Calculated properties

formula	space group	system	functional	result	lab value
As2 Cd1	I4122	uniaxial strain ∥ [001]: -1.6%	LDA	wavenumber of the lowest-lying optical phonon at the Brillouin zone centre (negative if imaginary) 47.76 cm-1	-
ordered In0.6Al0.4P	I-4m2	+2% biaxial strain parallel to (001)	HISS	computed E_gap 2.29 eV	In0.6Al0.4P (alloy, P63mc): band gap 2.23 eV (nanostructure, 300 K, photoluminescence)